According to r²SCAN, Ru2IrO6 [P-3m1] has an atomic volume of 9.4 Å³ per atom. According to r²SCAN, a neutral Al vacancy defect (4-fold site) in trigonal RhZn2Al6 [P31m, #157] (27-site supercell, all Δμ = 0 relative to the elemental phases) has an E_f of 1.19 eV. According to HSEsol, the (100) surface of BaNi2Ga2 [I4/mmm] (4.2 Å film) (remark: doubtful: it includes the strain energy of another functional's geometry) has a surface energy σ of 0.88 J/m2. At the PBEsol level, Hf3ZrNi2Ge2Si2 [Cm] shows an electronic density of states near the Fermi level (within about 0.4 eV) of 0.498 states/eV per atom and a ΔH_mix relative to Hf2NiGeSi (C2/m) and Zr2NiGeSi (C2/m) of 4.173 meV atom⁻¹. According to HSE06, a neutral Fe vacancy defect in tetragonal Sr3Ag2Fe2O5S2 [I4/mmm, #139] (simulation box of 28 atoms) (remark: not the ground state) has a total spin magnetic moment of the cell of 12.04 Bohr magnetons and a largest single-site spin moment (m_max) of 3.895 Bohr magnetons. At the r²SCAN level, the (110) tetragonal HfZrMoZn surface [P4mm, #99] (d_slab = 11.9 Å) shows a calculated bandgap of 0.00 eV. According to r²SCAN, tetragonal Ca8Y [I4/mmm, #139] has an electronic density of states near the Fermi level (within about 0.2 eV) of 1.200 states/eV per atom. According to PET-MAD-S 1.6 (machine-learned potential), a neutral K vacancy in K2ZrTaO6 [Fm-3m] (30-atom cell, from the pure elements) has an E_f of 5.34 eV. At the PBEsol level, Ge at the Cu position in cubic Pt7Cu [Fm-3m, #225] (1 out of 4) (remark: doubtful) shows a ΔE_sub of -0.59 eV. At the HSE06 level, CsH2PO4 [Fdd2] shows a lattice constant a of 10.94 Å, a lattice constant b of 11.39 Å, a lattice parameter c of 7.754 Å, a calculated density of 3.163 g/cm^3, a mean distance to the closest neighbouring atom of 1.465 Å and a mean bond length at the P site for 4-fold coordination of 1.541 Å. When CsH2PO4 (monoclinic, P21/m) is measured, the density is 3.2 g/cm³. According to HISS, Sr at the Mg position in wolframite-type MgWO4 [P2/c, #13] (1 out of 4) has a calculated largest Eg near the Fermi energy of 5.715 eV and a calculated HOMO-LUMO energy gap ΔEHL of 5.715 eV. Experimentally, MgWO4 (P2/c) has an optical gap of 4.17 eV (at an unstated temperature, by ultraviolet–visible spectroscopy, on a sample made by solid-state reaction). According to PBEsol, Ru at the Pd position in PdCoO2 delafossite (1 out of 7) has an electronic density of states near the Fermi level (within about 0.4 eV) of 0.483 states/eV per atom, a spin polarization P close to the Fermi level of -9.23 % and a total spin magnetic moment of the cell of 0.865 Bohr magnetons. At the LDA level, orthorhombic FeCo4Si3 [Cmmm, #65] (remark: doubtful) shows a frequency of the highest optical mode at Γ in the computed cell of 480.5 1/cm, a MAE (positive for easy axis) of -0.010 meV atom⁻¹, a MAE density (easy axis if positive) of -0.168 MJ/m³ and an orbital part of the moment on the most strongly magnetic element of 0.006 Bohr magnetons. At the PBEsol level, the (110) triclinic CsSnS3 surface [P-1, #2] (d_slab = 7.2 Å) shows a surface energy σ of 0.18 J/m2. At the HSE06 level, P at the C position (next to 3 Mo and 3 Zr) in rhombohedral Zr2TiMoC4 [R3m, #160] (1 out of 16) (remark: doubtful: the cell, or its vacuum, may be too small for this result) shows an electronic density of states near the Fermi level (within about 0.4 eV) of 0.143 states/eV per atom. According to MS-B86bl, hexagonal SrNi3Si2 [P63/mmc, #194] has an electronic density of states near the Fermi level (within about 0.4 eV) of 0.461 states/eV per atom. According to rev-vdW-DF2, Ag2SnSTe2 [Cmc21] (remark: doubtful: it includes the strain energy of another functional's geometry) has a formation enthalpy of -0.11 eV/atom. According to HSE06, P at the As position in monoclinic Pd7InSb2As2 [C2/m, #12] (1 out of 8) has an electronic density of states near the Fermi level (within about 0.4 eV) of 0.260 states/eV per atom. At the GFN1-xTB (tight binding) level, a neutral S vacancy (site 5 of 10) in Nb3S5 [P1] (32-atom cell) shows a calculated HOMO-LUMO energy gap ΔEHL of 0.021 eV. At the r2SCAN+rVV10 level, Co3Ni [R-3m] shows a calculated bandgap of 0.00 eV. According to DD-PBE0, Ca at the Ti position in ramsdellite TiO2 [Pnma, #62] (6.25% Ca doping) (remark: doubtful) has a total spin magnetic moment of the cell of 2 Bohr magnetons. At the PBEsol level, Ti2B [C2/m] shows a ΘD (elastic) of 652.6 K. According to r2SCAN+D3(BJ)-ATM, a neutral Pt vacancy (next to 3 Se and 3 Te) in TiPt2Se3Te3 [P3m1] (36-atom cell) (remark: doubtful) has an electronic density of states near the Fermi level (within about 0.4 eV) of 0.436 states/eV per atom and a largest single-site spin moment (m_max) of 0.473 Bohr magnetons. At the r²SCAN level, orthorhombic Pt5NiAs [Pmmm, #47] shows an electronic density of states near the Fermi level (within about 0.4 eV) of 0.835 states/eV per atom and a largest single-site spin moment (m_max) of 1.160 Bohr magnetons. According to PBEsol, B substituting for C in HfRu3C [Pm-3m] (1 in 8) has an electronic density of states near the Fermi level (within about 0.4 eV) of 0.326 states/eV per atom. At the r²SCAN level, the (010) monoclinic Ga3AlBAs5 surface [Cm, #8] (d_slab = 7.7 Å) shows a CBM depth below vacuum of 4.17 eV. At the WC level, the (11-20) rhombohedral Nb3WC4 surface [R-3m, #166] (d_slab = 7.8 Å) shows an electronic density of states near the Fermi level (within about 0.2 eV) of 0.503 states/eV per atom. According to r2SCAN+D3(BJ)-ATM, orthorhombic Mg2ScSn3 [Cmmm, #65] has a formation enthalpy of -0.32 eV/atom. At the sX-LDA level, the (001) monoclinic AgAs2 surface [P21/c, #14] (d_slab = 15.4 Å) shows a calculated bandgap of 0.27 eV. According to HSE06, monoclinic KReO4 [C2/c, #15] has a calculated largest Eg near the Fermi energy of 5.421 eV and a calculated HOMO-LUMO energy gap ΔEHL of 5.421 eV. According to PBEsol, the (100) tetragonal Sr4SbTe2Cl surface [I4/mmm, #139] (d_slab = 13.0 Å) has an ionization energy of 3.78 eV. According to SOGGA, tetragonal AgCuAlInTe4 [I-4, #82] has an atomic volume of 29.4 Å³ per atom.